Computed values

r2SCAN meta-GGA predicts that wolframite-type ScTaO4 (P2/c) (+1.2% uniaxial strain along [010]) (remark: doubtful) has a hole eff. mass (directional harmonic avg.) of 1.847 m₀.
r2SCAN meta-GGA predicts that Fe2Ni (Immm) (remark: doubtful: it relaxed to a cell whose proportions differ from the given one's by over 8%) has a cell volume per atom of 11.5 Å3/atom.
HSE06 hybrid DFT predicts that Pb3SnS4 (C2/c) (-1.5% uniaxial strain along [001], other dimensions held) (remark: doubtful: the cell may not be fully relaxed) has a minimum distance from Sn to its nearest neighbors of 2.890 Å and a largest Sn–ligand distance in the first coordination shell of 2.945 Å.
HSE06 hybrid DFT gives Ba2Au2Zn (C2/m) (+1.6% biaxial strain in the (001) plane, other dimensions held) a calculated band gap of 0.00 eV.
As measured, FeSn2 (I4/mcm) has an ordered moment of 1.64 μB (C16 (CuAl2 type), for Fe, 5 K). WC gives CuAl2-type FeSn2 a DOS within ~0.2 eV of E_F of 0.526 states/eV per atom, a spin polarization near the Fermi level of -20.91 % and a largest single-site spin moment (m_max) of 1.663 μB.
r2SCAN+rVV10 gives C2Cl4N3P (Cmcm) (at 0.5 GPa) an electron band mass of 3.62 m₀.
GLLB-SC gives W4S6TeSe (P1) an electron band mass of 0.59 m₀.
HSEsol predicts that Hg4PbSe4Te (Imm2) has a calculated lowest direct bandgap of 0.395 eV.
When Mg2SiO4 (Pnma) is measured, the formation enthalpy is -2176.9 kJ/mol, or -3.2232 eV/atom (single crystal, 298.15 K, HF solution calorimetry). HSE06 hybrid DFT predicts that Mg2SiO4 (P-3m1) has an enthalpy of formation of -2.91 eV atom⁻¹.
In the lab, Sr2Ta2O7 (Cmcm) shows a band gap of 4.6 eV. r2SCAN0 predicts that Sr2Ta2O7 (Cmcm) has a calculated lowest direct bandgap of 5.449 eV.
r2SCAN meta-GGA gives MgHgZnCdS4 (Cm) an enthalpy of formation of -0.90 eV atom⁻¹.
DFT (PBEsol) gives Pd3Si4 (R-3m) a cell volume per atom of 15.5 Å3/atom.